## TaTiC2 (P4/mmm, No. 123), +0.8% uniaxial strain along [100]
PET-OMat-S (machine-learned potential) results
volume: 10.8 Å³/atom

## K3Ca2SbO6 (Fddd)
MACE-MPA-0+D3(BJ) (machine-learned potential) results
volume: 15.0 Å³/atom

## Pb2MgF6 (P-3m1, No. 164)
SevenNet-0 (machine-learned potential) results
volume: 15.5 Å³/atom

## 3R-MoSe2 (R3m), -3% biaxial strain in the (0001) plane
PET-MAD-S 1.6+D3(BJ) (machine-learned potential) results
volume: 19.7 Å³/atom

## HgZnTe2 (P3m1)
MACE-MPA-0 (machine-learned potential) results
volume: 33.2 Å³/atom

## Sr2TiGeO6 (Fm-3m, No. 225)
PBE results
volume: 11.8 Å³/atom

## RuIrO4 (Cmmm), -0.8% biaxial strain in the (010) plane
PBEsol results
volume: 10.3 Å³/atom

## L21 MnCo2Si, at 2.5 GPa
PBEsol results
volume: 10.6 Å³/atom
expt.: MnCo2Si (Fm-3m) at ambient pressure: volume 11.09 Å³/atom (diffraction)

## zirconium silicon selenide (P4/nmm, No. 129)
PBEsol results
volume: 18.0 Å³/atom
expt.: volume 18.30 Å³/atom (diffraction)

## In5Ga3Se6S2 (P3m1, No. 156), +0.8% uniaxial strain along [0001]
PET-MAD-S 1.6+D3(BJ) (machine-learned potential) results
volume: 26.9 Å³/atom

## NbOTe (Pmn21), at 5 GPa
PBEsol results
volume: 16.9 Å³/atom

## Ca2ZnCl6 (C2/m, No. 12)
optB88-vdW results
volume: 24.6 Å³/atom

## PdNiAs (P-62m, No. 189), +3.6% uniaxial strain along [11-20]
optB88-vdW results
volume: 14.6 Å³/atom

## high quartz (silicon dioxide), +0.5% biaxial strain in the (0001) plane
Vashishta (force field) results
volume: 13.4 Å³/atom
expt.: unstrained SiO2 (P6222): volume 13.23 Å³/atom (diffraction)

## fluorite cadmium(II) fluoride (Fm-3m, No. 225)
CHGNet 0.3.0 (machine-learned potential) results
volume: 13.8 Å³/atom
expt.: volume 13.03 Å³/atom (diffraction)

## W2SiC (P4/mmm, No. 123)
r2SCAN results
volume: 13.0 Å³/atom

## FeCoPtNi (Pmmm, No. 47)
SevenNet-l3i5 (machine-learned potential) results
volume: 12.3 Å³/atom

## BaPbTiSnO6 (I-4m2, No. 119)
PBEsol results
volume: 13.2 Å³/atom

## WMoN2 (P-3m1, No. 164)
PBEsol results
volume: 9.9 Å³/atom

## SnTe2 (P63mc)
PBE+D3(BJ) results
volume: 30.4 Å³/atom

## Nb3TaO8 (C222, No. 21), at 4 GPa
PBEsol results
volume: 11.5 Å³/atom

## MoCo2Al (Fm-3m, No. 225), -1.5% uniaxial strain along [001]
LDA results
volume: 12.0 Å³/atom

## Ti5Ge3 (P6_3/mcm, No. 193)
PBE results
volume: 16.2 Å³/atom
expt.: volume 16.06 Å³/atom (diffraction)

## CrSeO4 (C2/c, No. 15)
SevenNet-l3i5 (machine-learned potential) results
volume: 16.7 Å³/atom

## Bi2O2Se (R3m)
rev-vdW-DF2 results
volume: 20.1 Å³/atom
expt.: Bi2O2Se (I4/mmm): volume 18.49 Å³/atom (diffraction)

## Hf3ZrN4 (Imm2), -1% uniaxial strain along [010]
PBE results
volume: 11.7 Å³/atom

## VPtS2Se2 (P-3m1)
PBE+D3(BJ) results
volume: 18.7 Å³/atom

## MoP (P-6m2), -1% biaxial strain in the (10-10) plane
PBE results
volume: 14.4 Å³/atom
expt.: unstrained MoP (P-6m2): volume 14.35 Å³/atom (diffraction)

## TiAl (P4/nmm), -0.5% uniaxial strain along [100]
MEAM (force field) results
volume: 16.8 Å³/atom

## hcp Cu (P63/mmc)
PBE results
volume: 12.0 Å³/atom
expt.: Cu (Fm-3m): volume 11.81 Å³/atom (diffraction)

## ferric oxychloride (P2/c, No. 13), -0.5% uniaxial strain along [100]
rVV10 results
volume: 16.2 Å³/atom
expt.: unstrained FeOCl (Pmmn): volume 16.47 Å³/atom (diffraction)

## In2Ga2Se3Te (P3m1), -4.5% biaxial strain in the (0001) plane
PBE+D3(BJ) results
volume: 26.3 Å³/atom